Calculated properties

Formula	Space group	Case	Method	Remark	Result	expt.
α-quartz SiO2	-	biaxial ε∥ = +1.2%, (0001) plane	Vashishta (force field)	-	volume per atom 12.8 Å³ per atom	unstrained SiO2 (P3221): volume = 12.55 Å³/atom (diffraction)
hexagonal TiMn2	P6_3/mmc, hexagonal	biaxial ε∥ = +2%, (0001) plane	LDA	-	volume per atom 12.0 Å³ per atom	unstrained TiMn2 (P63/mmc): volume = 13.38 Å³/atom (diffraction)
L12 Pt3Ga	Pm-3m, cubic	-	PBE	doubtful: it includes the strain energy of another functional's geometry	enthalpy of formation -0.41 eV/atom	formation enthalpy = -165 kJ/mol (powder, direct synthesis calorimetry at 1373 K)
hexagonal BaPd5	P6/mmm, hexagonal	-	r2SCAN	-	density 9.564 g/cm^3; mean distance to the closest neighbouring atom 2.789 Å; unit cell dimension a 5.543 Å; c lattice constant 4.367 Å; Pd-site bond distance averaged over the first neighbor shell 2.729 Å	density = 9.66 g/cm³ (CaCu5 type, X-ray density, X-ray powder diffraction), a = 5.49, c = 4.34 Å (quoted from Pearson's handbooks)
rhombohedral Na2Hf3Cl8	R-3m, rhombohedral	-	LDA	-	computed E_gap 0.00 eV	-
orthorhombic ordered AlP0.25As0.75	Amm2, orthorhombic	-	PBEsol	-	hole effective mass mh* harmonically averaged over directions 0.255 m_0	-
TlBiOSe	C2/m	-	MACE-MPA-0 (machine-learned potential)	-	lowest q = 0 optical phonon frequency ν_opt (minus sign if imaginary) -153.3 cm^-1	-
monoclinic ordered Ta0.5Nb0.5O2	P2_1/c, monoclinic	-	PBEsol	-	enthalpy of formation -2.67 eV/atom	-
monoclinic GeSi3C3Sn	Cm, monoclinic	ε_[100] = +1%, uniaxial	PBEsol	-	volume per atom 13.9 Å³ per atom	-
orthorhombic KScTi2O6	Pmm2, orthorhombic	-	PBEsol	-	volume per atom 12.3 Å³ per atom	-
orthorhombic AgIn2Au	Cmmm, orthorhombic	-	r2SCAN	-	DOS near EF (about ±0.2 eV) 0.263 states/eV per atom; average electron speed at the Fermi level 11.08 10⁵ m/s	-
CuAu-ordered AlGaN2	P-4m2	-	PBEsol	-	lowest q = 0 optical phonon frequency ν_opt (minus sign if imaginary) 251.5 cm^-1; mean electronic dielectric constant ε∞ 5.189; polarization-averaged long-wavelength refractive index 2.278; birefringence (ne − no) -0.007	Al0.5Ga0.5N (alloy, P63mc): electronic permittivity = 4.4 (film, in the basal plane, infrared ellipsometry)
tetragonal ordered ScTa0.5Nb0.5O4	I-4, tetragonal	biaxial ε∥ = -3%, (001) plane	PBEsol	doubtful	hole effective mass mh* harmonically averaged over directions 1.518 m_0	-
tetragonal Cd2ZnTe3	I-4m2, tetragonal	-	HSE06@PBE	-	computed E_gap 1.61 eV	-
Nb3W2Mo	P3m1	-1.6% uniaxial strain along [11-20]	optB88-vdW	-	volume per atom 17.0 Å³ per atom	-
SnMgO2	-	atomically thin sheet	r2SCAN	-	computed direct gap Eg,dir 3.461 eV	-
rhombohedral LaAgO2	R-3m, rhombohedral	under 10 GPa pressure	PBEsol	without LO-TO splitting	ω_max(Γ) 643 cm^-1	-
SnSSe	-	atomically thin sheet, in-plane εxx = εyy = +1.2%	MACE-MPA-0 (machine-learned potential)	-	strain energy per atom 2.886 meV/atom; mean in-plane 2D stress (positive = tensile) 0.906 N/m	-
orthorhombic ZrMoO6	Pmm2, orthorhombic	biaxial ε∥ = -1%, (100) plane	PBEsol	-	DOS near EF (about ±0.2 eV) 0.959 states/eV per atom; strain energy per atom 2.885 meV/atom; mean biaxial stress (tension positive) -2.670 GPa	-
cubic CsPbBr3	Pm-3m, cubic	-	PBEsol	-	density 4.731 g/cm^3; mean distance to the closest neighbouring atom 3.185 Å; unit cell dimension a 5.882 Å; average distance from the Br site to its 2 nearest neighbors 2.941 Å	a = 5.874 Å (perovskite, high-temperature form); CsPbBr3 (orthorhombic, Pnma): density = 4.86 g/cm³
rhombohedral NiCu4	R-3m, rhombohedral	[1-100], [0001] shear strain component = +2.4%	PBEsol	-	DOS near EF (about ±0.2 eV) 0.472 states/eV per atom; strain energy per atom 1.176 meV/atom	-
orthorhombic CoCuAl	Imma, orthorhombic	-	PBE	-	computed E_gap 0.00 eV	-
rhombohedral Zr2WSiO8	R3m, rhombohedral	-	r2SCAN	-	volume per atom 26.0 Å³ per atom	-
trigonal ordered In0.5Al0.5Sb	P3m1, trigonal	ε_[11-20] = -0.75%, uniaxial	PET-MAD-S 1.6 (machine-learned potential)	without LO-TO splitting	ω_max(Γ) 311 cm^-1	-